First-principles data

Calculations on ordered Cd0.6Mg0.4S0.2Te0.8 (R3m, No. 160) with r²SCANh yield a V/N of 32.3 A^3/atom.

Calculations on Mg4Nb2Pd3Au3 (I4/mmm, No. 139) with r²SCAN-L yield a V/N of 16.7 A^3/atom.

With HSE, we obtain for Sc3SnTe2 (Immm, No. 71) a V/N of 25.3 A^3/atom.

Calculations on LaCu2B2C (I4/mmm, No. 139) with r²SCAN+SOC yield a V/N of 12.6 A^3/atom.

Calculations on CoNiAgIr (Pmm2) (+1% uniaxial strain along [010]) with MS-PBEl yield a V/N of 13.7 A^3/atom.

With GGA-PBEsol, we obtain for Y2Se2Te (Immm, No. 71) a V/N of 30.9 A^3/atom.

Calculations on OsSi4Sb4 (P1) with PET-OMAD-S (machine-learned potential) yield a V/N of 22.6 A^3/atom.

Calculations on Pb2CdS3 (Immm, No. 71) ((001) plane strained biaxially by +4.5%) with optB88-vdW yield a V/N of 26.3 A^3/atom.

With r²SCAN, we obtain for AgGaSi5 (P4/mmm, No. 123) a V/N of 16.8 A^3/atom.

With PET-OMat-S (machine-learned potential), we obtain for AlGaN2 (Pmc21) a V/N of 11.2 A^3/atom.

Calculations on ZrTaSeTe3 (P3m1, No. 156) ((0001) plane strained biaxially by +0.5%) with vdW-DF3-opt2 yield a V/N of 27.1 A^3/atom.

With N12, we obtain for FeRh2In (P4/mmm, No. 123) a V/N of 14.7 A^3/atom.

Calculations on hafnium indium carbide MAX phase (P63/mmc, No. 194) (external pressure of 12 GPa) with GGA-PBEsol yield a V/N of 16.0 A^3/atom.

With r²SCAN+rVV10, we obtain for eta-manganese(II) nitride a V/N of 10.4 A^3/atom.

With DFT-LDA, we obtain for CuYSn (P63mc) a V/N of 20.2 A^3/atom.

Calculations on MgLaCu2 (P63/mmc, No. 194) with GGA-PBEsol yield a V/N of 20.0 A^3/atom.

With r²SCAN+SOC, we obtain for CuPtAl2 (Pmmm, No. 47) a V/N of 13.7 A^3/atom.

With optB88-vdW, we obtain for V2Mn (I4/mmm) (-1% biaxial strain in the (110) plane) a V/N of 12.1 A^3/atom.

Calculations on strontium hexafluorosilicate (Fm-3m, No. 225) with PBEsol+D3 yield a V/N of 17.2 A^3/atom.

With optB88-vdW, we obtain for Cs2SeI4 (I4/mmm, No. 139) ((001) plane strained biaxially by -1.2%) a V/N of 50.6 A^3/atom.

When AgGaSe2 (I-42d) at ambient pressure is measured, the volume is 24.26 Å³/atom (diffraction). With HSE, we obtain for chalcopyrite AgGaSe2 (I-42d) (at 3 GPa) a V/N of 23.9 A^3/atom.

Calculations on YSc3O8 (Cm) (+1.6% biaxial strain in the (010) plane) with GGA-PBEsol yield a V/N of 11.1 A^3/atom.

With r²SCAN, we obtain for Pt3Pd3Ag3In2Ga (Cmm2, No. 35) a V/N of 16.3 A^3/atom.

Calculations on B5P2As2Sb (R3m, No. 160) with r²SCAN yield a V/N of 13.7 A^3/atom.

With HSE, we obtain for YBiSbInO6 (R3) (at 2 GPa) a V/N of 15.7 A^3/atom.

Calculations on ZrNbGe2Sb2 (P4mm, No. 99) with mBEEF yield a V/N of 19.7 A^3/atom.

In experiments on unstrained GaTe (C2/m), the volume is 29.94 Å³/atom (diffraction). Calculations on h-gallium telluride (+2.4% uniaxial strain parallel to [1-100]) with r²SCAN+D3(BJ) yield a V/N of 30.9 A^3/atom.

With rVV10, we obtain for silver tungsten sulfide (I-42m, No. 121) (+1% uniaxial strain parallel to [100]) a V/N of 24.8 A^3/atom.

With r²SCAN, we obtain for SrHfP2 (R-3m, No. 166) a V/N of 22.7 A^3/atom.

With r²SCAN, we obtain for ordered YSc0.5In0.5N2 (Cmmm, No. 65) (external pressure of 5 GPa) a V/N of 13.1 A^3/atom.

With GGA-PBEsol, we obtain for InCdGaF6 (P312) (+1.2% biaxial strain in the (0001) plane) a V/N of 17.0 A^3/atom.

Calculations on K3Na6As2P (Immm, No. 71) ((010) plane strained biaxially by -1.5%) with r²SCAN yield a V/N of 23.7 A^3/atom.